First-principles data

We ran rigid-ion Morse (force field) on inverse spinel Mg2SnO4 [Imma] and found that its volume is 12 Å³/atom.
We ran SevenNet-0 (machine-learned potential) on CoGe2 [Fm-3m, #225] and found that its volume is 15 Å³/atom.
When Ti2Ba3S7 [I4/mmm, #139] (0.5 GPa) is calculated with optB88-vdW, the volume is 24 Å³/atom.
When CaMgIn [P4/nmm] (at 1 GPa) is calculated with r²SCAN+SOC, the volume is 27 Å³/atom.
We ran r²SCAN+D3(BJ)-ATM on YCsS2O8 [P-3m1, #164] and found that its volume is 18 Å³/atom.
We ran DFT (PBEsol) on Zr4Hf [Immm, #71] and found that its volume is 22 Å³/atom.
When Al2Pd2VTa [P-4m2, #115] is calculated with HSEsol+SOC, the volume is 17 Å³/atom.
We ran DFT (PBEsol) on Hg4S3Te [Amm2, #38] and found that its volume is 28 Å³/atom.
When TiV5 [P-3m1] is calculated with DFT (PBEsol), the volume is 13 Å³/atom.
When Ta3Co2Rh3 [Cmmm] is calculated with DFT (r2SCAN), the volume is 14 Å³/atom.
We ran PET-OMat-S (machine-learned potential) on In2CdS4 [P-42m, #111] and found that its volume is 27 Å³/atom. When In2CdS4 (Fd-3m) is measured, the volume is 22.48 Å³/atom (diffraction).
We ran hybrid DFT (HSE06) on AuRb2Br [R3m, #160] and found that its volume is 44 Å³/atom.
When PbFeMn2 [P4/mmm, #123] is calculated with DFT-LDA (remark: doubtful: it relaxed to a cell whose proportions differ from the given one's by over 8%), the volume is 13 Å³/atom.
We ran DFT (r2SCAN) on AlNbTiC [P63mc, #186] and found that its volume is 14 Å³/atom.
When Co2VNbSb2 [P-4m2, #115] is calculated with DFT (PBEsol), the volume is 17 Å³/atom.
We ran DFT-LDA on MgPb2SSe2 [Imm2, #44] (under uniaxial strain of -0.75% in the [100] direction) and found that its volume is 24 Å³/atom.
We ran DFT (r2SCAN) on Al3InAs4 [P-43m, #215] and found that its volume is 24 Å³/atom.
We ran DFT (PBEsol) on ZnBeTe2 [P-4m2, #115] and found that its volume is 25 Å³/atom.
We ran PBEsol+D3 on CaBaTe2 [P4/mmm, #123] and found that its volume is 37 Å³/atom.
We ran hybrid DFT (HSE06) on AlPtSc [P-62m, #189] and found that its volume is 17 Å³/atom.
We ran HSE03 on In3GaP4 [Pmn21, #31] and found that its volume is 24 Å³/atom.
We ran hybrid DFT (HSE06) on In4AlGaN6 [Pm] and found that its volume is 14 Å³/atom.
We ran SOGGA on W2RhCo [I4/mmm] and found that its volume is 14 Å³/atom.
We ran DFT-LDA on InSbSe3 [Cmc21, #36] (under uniaxial strain of +1.5% in the [100] direction) and found that its volume is 26 Å³/atom.
When Na2KBN2 [I4/mmm, #139] is calculated with PET-MAD-S 1.6 (machine-learned potential), the volume is 15 Å³/atom.
When low cristobalite (SiO2) is calculated with DFT (PBEsol), the volume is 15 Å³/atom. Measurements on SiO2 (P41212) find a volume of 14.40 Å³/atom (338 K, diffraction).
When PtAl [P4/mmm, #123] is calculated with AM05, the volume is 14 Å³/atom.
When Nb2Si [I4/mcm, #140] is calculated with DFT-LDA, the volume is 16 Å³/atom.
We ran DFT (PBEsol) on WB4 [P63/mmc, #194] and found that its volume is 8 Å³/atom.
When InScN2 [R-3m, #166] (9 GPa) is calculated with PET-OMAD-S (machine-learned potential), the volume is 11 Å³/atom.
We ran rMS-RPBEl on δ-WN [P-6m2] and found that its volume is 10 Å³/atom. In experiments on it, the volume is 10.23 Å³/atom (diffraction).
When Al3Cu2 [P-3m1, #164] (under uniaxial strain of +1% in the [11-20] direction) is calculated with PET-MAD-S 1.6 (machine-learned potential), the volume is 15 Å³/atom.